Calculated properties

With DFT (PBEsol), we obtain for SnCSe4 (space group C2) (at 7.5 GPa) a crystal density of 6.566 g/cm³, a nearest-neighbor distance averaged over all atoms of 2.231 Å and a mean first-shell distance ⟨R⟩ for the Se site of 2.344 Å.

With DFT (PBE), we obtain for InBN2 (space group No. 166) a crystal density of 6.992 g/cm³, a nearest-neighbor distance averaged over all atoms of 2.008 Å, an a-axis length of 2.901 Å, a unit-cell edge length c of 15.02 Å and a mean distance between the boron site and the 6 closest atoms of 1.907 Å.

With MACE-MPA-0 (machine-learned potential), we obtain for rock-salt ZrN a cell volume per atom of 12.2 Å^3/atom. In experiments on it, the volume is 11.99 Å³/atom (diffraction).

With DFT (PBE), we obtain for WV2C3 (space group No. 190) (at the lattice parameters of V2WN3) a theoretical energy gap of 0.00 eV.

Calculations on MoWLa2N6 (space group No. 25) (pressure: 5 GPa) with DFT (PBE) yield a D(E) averaged from about 0.2 eV below to about 0.2 eV above EF of 0.103 states/eV per atom.

With DFT (PBEsol), we obtain for ZrBaO3 (space group No. 140) a minimum optical phonon frequency ω_min at the Γ point (imaginary modes negative) of 19.53 cm^-1.

Calculations on 51R-SiC (under biaxial strain of +1.5% in the (0001) plane) with DFT (PBE) yield a theoretical energy gap of 1.92 eV. Experiment gives unstrained SiC (phase not stated) a band gap of 3.0 eV (indirect, at low temperature).

Calculations on AlInO3 (space group No. 194) ((0001) in-plane biaxial strain of +1.5%, no out-of-plane cell relaxation) with DFT (r2SCAN) yield a nearest-neighbor distance averaged over all atoms of 1.951 Å, a shortest bond length from O to its first coordination sphere of 1.885 Å and a first-shell O bond distance (max.) of 1.906 Å.

With DFT (PBEsol), we obtain for Sn5Au6Ag (space group No. 156) a formation energy of 0.04 eV atom⁻¹.

With DFT (PBE), we obtain for rock-salt NaBr (under biaxial strain of +0.75% in the (111) plane) a theoretical minimum vertical band gap of 4.022 eV. Experimentally, unstrained NaBr (NaCl structure, Fm-3m) has a band gap of 7.5 eV (approximate value).

Calculations on BaSrCuO3 (space group Imm2) (-0.75% biaxial strain in the (001) plane) with SevenNet-l3i5 (machine-learned potential) yield a cell volume per atom of 16.2 Å^3/atom.

Calculations on β-CrPO4 with SCAN (remark: not the ground state) yield a CBM effective mass of 1.15 m0.

Calculations on MgB2ZrO6 (space group R-3) with DFT (PBE) yield a CBM effective mass of 2.57 m0.

With DFT (PBEsol), we obtain for BiCdLi (space group No. 216) an isotropic aggregate VP of 2.984 km/s, a S-wave velocity of the polycrystalline material of 1.611 km/s and a ΘD (elastic) of 180.5 K.

With MACE-MPA-0 (machine-learned potential), we obtain for NbYO4 (space group No. 119) (under biaxial strain of -1.2% in the (100) plane) a cell volume per atom of 15.1 Å^3/atom. In experiments on unstrained NbYO4 (C2/c), the volume is 12.36 Å³/atom (diffraction).

With PET-MAD-S 1.6+D3(BJ) (machine-learned potential), we obtain for TiSi5N8 (space group No. 82) (pressure: 9 GPa) a cell volume per atom of 9.6 Å^3/atom.

Calculations on YScAlN3 (space group Imm2) with DFT (PBE) (remark: doubtful) yield a CBM effective mass of 0.30 m0.

With DFT (PBEsol), we obtain for ordered Ta0.5Nb0.5N (space group No. 38) a D(E) averaged from about 0.4 eV below to about 0.4 eV above EF of 0.190 states/eV per atom and an energy relative to the Pmma ordering of 2.123 meV/atom.

With DFT (PBE), we obtain for a two-dimensional (2D) nanosheet of As2S3 (at the lattice parameters of As2Se3) a nearest-neighbor distance averaged over all atoms of 2.364 Å, a thickness between the outermost atoms of 5.004 Å and a mean first-shell distance ⟨R⟩ for the S site of 2.483 Å.

With PBE+D3(BJ), we obtain for BiAgPCl (space group No. 31) (+1.5% strain along [100], no Poisson relaxation) an E_strain of 1.218 meV/atom and a uniaxial stress (tension positive) of 1.102 GPa.

With optB88-vdW, we obtain for a two-dimensional (2D) nanosheet of Sn3S2Se4 a hole conductivity effective mass (directional harmonic mean) of 0.449 m0.

With DFT-LDA, we obtain for GaAlN2 (space group P4/mmm) (+0.8% biaxial strain in the (001) plane) a cell volume per atom of 8.8 Å^3/atom.

With GLLB-SC, we obtain for willemite-II Si3N4 (space group I-43d) (+2.4% uniaxial strain along [111]) a theoretical minimum vertical band gap of 6.681 eV. Experiment gives unstrained Si3N4 (Fd-3m) a band gap of 4.85 eV (powder, soft X-ray emission and absorption).

With DFT (r2SCAN), we obtain for Au2Bi (space group P63/mmc) (at 1 GPa) a D(E) averaged from about 0.2 eV below to about 0.2 eV above EF of 0.346 states/eV per atom.